Calculated properties

We ran GW (G0W0 from PBE) on MoSTe in R3m (-2.4% biaxial strain in the (0001) plane) and found that its calculated band gap is 0.9 eV.
When Zn2Hg2CdS5 in Imm2, orthorhombic ((010) in-plane biaxial strain of +0.75%) is calculated with PET-MAD-S 1.6 (machine-learned potential), the average volume per atom is 23 Å³ per atom.
When gamma-CuI is calculated with PBE+D3(BJ), the average volume per atom is 27 Å³ per atom. In the lab, it shows a volume of 27.74 Å³/atom (diffraction).
We ran MACE-MPA-0+D3(BJ) (machine-learned potential) on ZnCdMgO3 in Cm, monoclinic and found that its lowest optical phonon frequency at Γ (imaginary shown as negative) is 81.50 cm-1.
We ran GFN1-xTB (tight binding) on TaTi4C5 in R-3m (+1.5% biaxial strain in the (0001) plane, other dimensions held) and found that its E(ε) − E(0) is 8.295 meV/atom and its avg. in-plane stress (+ = tension) is 9.015 GPa.
When ordered Na0.5Li0.5Ge in C2, monoclinic is calculated with PBE, the average volume per atom is 21 Å³ per atom.
We ran B3PW91 on wurtzite AlN in P6_3mc, hexagonal (+1% axial strain in the [11-20] direction) and found that its calculated min. direct gap is 5.975 eV. As measured, unstrained AlN (2H, P63mc) has a band gap of 6.2 eV (direct).
When InAgO2 in P4/mmm, tetragonal is calculated with PBE+D3(BJ), the average Fermi velocity is 2.241 10⁵ m/s.
We ran HSE06@PBE on ordered ZnS0.5Se0.5 in P6_3mc, hexagonal and found that its calculated min. direct gap is 2.396 eV.
We ran PBE on CoNiCu in P3m1 (-0.8% uniaxial strain along [11-20]) and found that its electronic density of states near the Fermi level (within about 0.2 eV) is 1.116 states/eV per atom, its average Fermi velocity is 2.925 10⁵ m/s, its spin polarization near EF is -69.11 %, its maximum local spin moment is 1.663 Bohr magnetons, its E(ε) − E(0) is 0.540 meV/atom and its uniaxial tensile stress (negative in compression) is -1.885 GPa.
When ReMo3S8 in Imm2, orthorhombic (-2.4% axial strain in the [100] direction) is calculated with PBE+D3(BJ), the a is 3.058 angstrom, the cell length b is 24.23 angstrom, the unit-cell edge length c is 5.479 angstrom, the theoretical density is 5.975 g/cm^3, the average nearest-neighbor distance ⟨dNN⟩ is 2.386 angstrom and the shortest center-to-vertex distance in the Mo coordination polyhedron is 2.384 angstrom.
We ran PBEsol on Cu2O in Pn-3m (+1% uniaxial strain along [111]) (remark: without LO-TO splitting) and found that its highest optical phonon frequency at Γ is 657 cm-1. Experimentally, unstrained Cu2O (Pn-3m) has a highest zone-centre phonon of 79 meV (Γ4- (Γ15-) mode).